Benchmark for Nd3Tl (Pm-3m)

Lattice constant a: expt.: 4.934 Å (diffraction); 4.922 Å (diffraction) | calculated: GGA-PBE 4.989 Å
Volume: expt.: 29.81 Å³/atom (diffraction); 30.03 Å³/atom (diffraction) | calculated: r²SCAN 30.78 Å³/atom; LDA+U 28.01 Å³/atom; SevenNet-l3i5 (machine-learned potential) 31.28 Å³/atom; GGA-PBE 31.04 Å³/atom